Simulation summary

* Al5AsSb4 (R3m, No. 160), (11-20) surface, film thickness 6.4 Å: GGA-PBEsol (remark: doubtful) vacuum work function 5.0 eV
* CdI2-type IrTe2, (11-20) surface, film thickness 9.8 Å: GGA-PBE vacuum work function 4.8 eV; vs observed: IrTe2 (P-3m1): work function 5.3 eV (single crystal, (001) face, 298 K, photoemission secondary-electron edge)
* Mn3Ge (Pm-3m, No. 221), (111) surface, film thickness 4.1 Å: GGA-PBEsol vacuum work function 4.8 eV
* CuAu-type NiPt, (110) surface, film thickness 11.5 Å: GGA-PBE vacuum work function 5.3 eV
* RuNiSi2 (P2_1, No. 4), (100) surface, film thickness 13.7 Å: GGA-PBEsol vacuum work function 4.5 eV
* AlB2-type HfB2, (11-20) surface, film thickness 7.8 Å: r²SCAN vacuum work function 4.3 eV; vs observed: HfB2 (P6/mmm): work function 3.83 eV
* InZrCN, (110) slab, around 9 Å in thickness, indices relative to the ordered structure's axes, outermost In exchanged for Al: GGA-PBE vacuum work function 4.0 eV
* MoCo2B4, (001) slab, ca. 12 Å thick, outermost cobalt exchanged for ruthenium: r²SCAN vacuum work function 5.1 eV
* PdTiMoS6 (Cm, No. 8), 2D form, 1-layer: GGA-PBE (remark: doubtful) vacuum work function 5.7 eV
* AuZnGa (P-62m, No. 189), (10-10) surface, film thickness 18.8 Å: r²SCAN vacuum work function 4.7 eV
* CaNiPI (R3m, No. 160), 2D form, 2 layers thick: PBE+D3(BJ) (remark: doubtful) vacuum work function 5.3 eV
* L12 Au3Ni, (111) surface, film thickness 6.9 Å: GGA-PBE vacuum work function 5.2 eV
* Sb2Se2Te (R3m, No. 160), 2D form, 3 layers thick: PBEsol+D3(BJ) (remark: doubtful) vacuum work function 5.6 eV
* TaS2, 2D form: DFT-LDA vacuum work function 6.2 eV
* NbSe2 (P63/mmc), sheet, 3 layers: DFT-LDA vacuum work function 5.8 eV; vs observed: NbSe2 (P63/mmc): work function 5.9 eV
* PdAu (R-3m, No. 166), (11-20) surface, film thickness 9.9 Å: r²SCAN vacuum work function 5.0 eV